| formula | symmetry | system | experiment | method | remark | room-temperature resistivity [μΩ cm] |
|---|---|---|---|---|---|---|
| W2Ta | Fd-3m | - | - | PBEsol | - | 65.3 |
| ScGa | Cmcm | - | - | r2SCAN | - | 34.5 |
| NbZr3Si4 | Pm | - | - | PBEsol | - | 30.9 |
| CuRuTi4 | P4/mmm | - | - | r2SCAN | - | 22.9 |
| LaCaN4 | C2 | - | - | PBEsol | - | 20.5 |
| RhIrRuTa | Pmmm | - | - | PBEsol | - | 10.2 |
| CuV2 | Fmmm | on the lattice of V2Pd | - | PBEsol | - | 28.5 |
| NiYP2 | I-4m2 | - | - | PBEsol | - | 19.9 |
| Pt2Nb3V3 | R32 | - | - | PBEsol | doubtful | 237.3 |
| TaHfInC | P-3m1 | - | - | r2SCAN | - | 39.4 |
| Mo2SbP | Pmn21 | - | - | PBEsol | - | 75.7 |
| Pd2Ta3 | I4/mmm | - | - | r2SCAN | - | 19.9 |
| WTiGe2Si2 | F222 | - | - | r2SCAN | - | 41.9 |
| Zr2OS | P63/mmc | - | - | PBEsol | - | 68.4 |
| AgSc2Si2 | P4/mbm | - | - | PBEsol | - | 30.1 |
| rock salt HfC | Fm-3m | +1% uniaxial strain along [110] | unstrained HfC (Fm-3m): resistivity = 37 μΩ cm (295 K, handbook value) | PBEsol | - | 14.0 |